First-principles data

Q: What does hybrid DFT (HSE06) give for Al3Ga3In2P6Sb2 (#8)?
A: The theoretical band-gap energy is 0.60 eV.

Task: estimate the SevenNet-0 (machine-learned potential) result for HfGeO4 (hafnium germanate) (#65).
Answer: volume 11.2 Å3/atom
When HfGeO4 (I41/a) is measured, the volume is 10.34 Å³/atom (diffraction).